DFT results

r²SCAN run on tetragonal HfPb2Se4 (I4/mmm) finished: softest optical mode frequency at q = 0 (negative if unstable) = -79.70 1/cm
optB88-vdW run on tetragonal GeSe (germanium monoselenide) (I4/mmm), at p = 2 GPa finished: softest optical mode frequency at q = 0 (negative if unstable) = -65.48 1/cm
PET-OMat-S+D3(BJ) (machine-learned potential) run on InAl5AsSb5 (P3m1), at 1.5 GPa finished: softest optical mode frequency at q = 0 (negative if unstable) = 28.59 1/cm
MS-PBEl run on bcc tantalum metal, +2.4% strain applied along the [111] axis finished: V/N = 18 Å^3/atom; vs experimental value: unstrained Ta (Im-3m): volume 18.06 Å³/atom (diffraction)
r²SCAN run on orthorhombic SnCdS3 (Pnma) (remark: doubtful: the gap is so narrow that the bands may be inverted) finished: hole effective mass (harmonic mean over directions) = 0.272 m_e
SOGGA run on TiSnTe4 (P2221) finished: ΔHf = -0.3 eV per atom
r²SCAN run on triclinic AuIn2LaO6 (P-1) (remark: without LO-TO splitting) finished: highest Γ-point phonon frequency = 615 1/cm
GGA-PBEsol run on cubic TiSiO4 (titanium orthosilicate) (F-43m) finished: V/N = 21 Å^3/atom
r²SCAN run on monoclinic ZnSr2N2 (C2/m) finished: V/N = 19 Å^3/atom; vs experimental value: ZnSr2N2 (I4/mmm): volume 19.24 Å³/atom (diffraction)
r²SCAN run on trigonal BiCaKI6 (P312), biaxial ε∥ = +1.6%, (0001) plane finished: softest optical mode frequency at q = 0 (negative if unstable) = 19.17 1/cm, mean clamped-ion dielectric constant = 3.838, direction-averaged n(0) = 1.959, refractive index difference ne − no = -0.125
GGA-PBEsol run on hexagonal Al4SiC4 (P63mc) finished: V/N = 11 Å^3/atom; vs experimental value: volume 11.20 Å³/atom (298 K, diffraction)
MACE-MPA-0+D3(BJ) (machine-learned potential) run on tungstenite (tungsten disulphide) (P63/mmc), biaxial ε∥ = +1.5%, (0001) plane finished: ΔE vs. the undeformed cell = 7.555 meV atom⁻¹, average in-plane normal stress (+ tensile, − compressive) = 4.344 GPa